Calculations on KNbO3 (Amm2) (started as Amm2) with PBEsol yield a heat of formation of -2.6 eV/atom. Measurements on it find a formation enthalpy of -1336 kJ/mol (orthorhombic perovskite, powder, 298 K, oxide melt solution calorimetry with thermochemical cycle).

With PBE, we obtain for AlB2-type LuB<sub>2</sub> (remark: without LO-TO splitting) a highest-frequency Γ mode without LO–TO splitting of 699 1/cm.

With GFN1-xTB (tight binding), we obtain for SiGe (P3m1) a compression modulus of 77 GPa.

Calculations on WN (P63mc) (+2% biaxial strain in the (0001) plane) with PBEsol yield a density of states within about 0.2 eV of the Fermi energy of 0.722 states/eV per atom, a mean Fermi speed of 3.699 10⁵ m/s, a ΔE vs. the undeformed cell of 12.28 meV atom⁻¹ and an average in-plane stress (σ<sub>xx</sub> + σ<sub>yy</sub>)/2 (tensile > 0) of 8.277 GPa.

With PBE, we obtain for WRuO<sub>4</sub> (P-6m2, no. 187) a magnetic moment per atom of 0.1 μB per atom.

Calculations on YPbPS (P4/mmm, no. 123) (-1.2% isotropic strain within the (001) plane) with SevenNet-0 (machine-learned potential) yield an atomic volume of 24 A^3/atom.

Calculations on HfZrO4 (Cmmm) (+1% biaxial strain in the (001) plane) with GLLB-SC yield a harmonic average of the effective mass of holes over crystal directions of 2.325 mₑ.

With PBE, we obtain for Ti<sub>2</sub>SiPb (P-6m2, no. 187) (-1% isotropic strain within the (0001) plane) a density of states within about 0.2 eV of the Fermi energy of 0.606 states/eV per atom, a ΔE vs. the undeformed cell of 1.525 meV atom⁻¹ and an average in-plane stress (σ<sub>xx</sub> + σ<sub>yy</sub>)/2 (tensile > 0) of -1.124 GPa.